When BiKLaRbSe$_{4}$ (space group P2/m, No. 10) is calculated with PET-MAD-S 1.6 (machine-learned potential), the formation enthalpy is -1.5 eV per atom.
We ran DFT (r2SCAN) on Ag$_{2}$BaS$_{3}$SeSi (space group P1, No. 1) and found that its a is 6.282 Å, its lattice parameter b is 6.318 Å, its c-axis length is 6.323 Å, its crystallographic density D$_{x}$ is 4.809 g/cm³, its mean nearest-neighbor separation is 2.388 Å and its minimum first-shell distance around Se is 2.288 Å.
We ran DFT (r2SCAN) on Lu3AlC2F4 (space group Cm) and found that its electron effective mass is 0.68 m₀.
We ran DFT-PBEsol on CdCu$_{2}$GeS$_{2}$Se$_{2}$ (space group Fmm2, No. 42) (-2.4% equibiaxial strain in (001)) and found that its average volume per atom is 21 Å³/atom.
We ran rev-vdW-DF2 on carbon ditelluride (space group Pa$\bar{3}$, No. 205) and found that its average volume per atom is 36 Å³/atom.
We ran DFT-PBEsol on Ag$_{2}$S$_{2}$Sr (space group P$\bar{3}$m1, No. 164) and found that its lowest optical-branch frequency at the BZ center (negative for an imaginary mode) is 64.96 cm-1.
When copper scandium oxide (space group Pna2$_{1}$, No. 33) is calculated with DFT-PBEsol, the average volume per atom is 11 Å³/atom. Experiment gives CuScO2 (P63/mmc) a volume of 12.78 Å³/atom (11 K, diffraction).
When NaLaSnO4 (space group P4/nmm) is calculated with MACE-MPA-0 (machine-learned potential), the C$_{44}$ is 26.11 GPa, the Poisson's ratio (Hill) is 0.345, the speed of sound (longitudinal, polycrystalline) is 5.216 km s⁻¹, the polycrystalline shear wave velocity is 2.535 km s⁻¹ and the θ$_{D}$ from the mean sound velocity is 344.2 K.
We ran hybrid DFT (HSE06) on Cd$_{3}$CoNi$_{2}$ (space group P4/mmm, No. 123) and found that its lowest optical-branch frequency at the BZ center (negative for an imaginary mode) is 95.28 cm-1.
We ran PET-OMat-S (machine-learned potential) on silver chloride (space group P6$_{3}$mc, No. 186) and found that its average volume per atom is 28 Å³/atom. In experiments on AgCl (Fm-3m), the volume is 21.33 Å³/atom (diffraction).
We ran DFT (r2SCAN) on MgP4 (space group P21/c) and found that its average volume per atom is 20 Å³/atom. In the lab, it shows a volume of 19.46 Å³/atom (diffraction).
We ran SevenNet-l3i5 (machine-learned potential) on Ge$_{2}$Mg$_{2}$O$_{8}$Sn (space group C2/m, No. 12) (remark: doubtful: the cell and its end members may not have kept one structure) and found that its energy relative to the composition-weighted average of Mg$_{2}$Ge$_{3}$O$_{8}$ and Mg$_{2}$Sn$_{3}$O$_{8}$ in their C2/m forms is 17.09 meV atom⁻¹.